With optB86b-vdW, we obtain for YGa (space group Cmcm) a lattice parameter along the a axis of 4.301 Å, a unit-cell edge length b of 10.833 Å and a c-axis length of 4.039 Å. When YGa (Cmcm) is measured, a = 4.302, b = 10.86, c = 4.073 Å (diffraction, on the paper's own axes).